H<sub>2</sub>KNaSe<sub>2</sub> in Pm, with the lattice vectors of KNaH<sub>2</sub>S<sub>2</sub> by HSE06@PBE => calculated direct band gap 3.361 eV
Pb<sub>8</sub>S<sub>7</sub>Se in P2/m, +1.5% biaxial strain parallel to (001) by GGA-PBEsol (remark: doubtful: the gap is so narrow that the bands may be crossed or inverted) => calculated direct band gap 0.045 eV
cubic strontium fluoride, +1.2% biaxial strain parallel to (110) by PBE+D3(BJ) => calculated direct band gap 6.795 eV
gallium aluminum phosphide Ga<sub>5</sub>AlP<sub>6</sub> in P3m1, -0.5% biaxial strain parallel to (0001) by HSE06@PBE => calculated direct band gap 2.233 eV
tungsten molybdenum selenide WMoSe<sub>4</sub> in P-3m1 by HSE06@PBE => calculated direct band gap 1.915 eV [measured: WMoSe4 (alloy, P63/mmc): smallest direct gap = 1.56 eV (optical absorption at room temperature)]
K2GaBO4 in F-43m, at 2.5 GPa by HSE06@PBE => calculated direct band gap 5.379 eV
2H delafossite copper aluminum oxide by vdW-DF-C09 => calculated direct band gap 2.620 eV
pyrochlore Lu2Hf2O7 in Fd-3m by PBE0 => calculated direct band gap 4.905 eV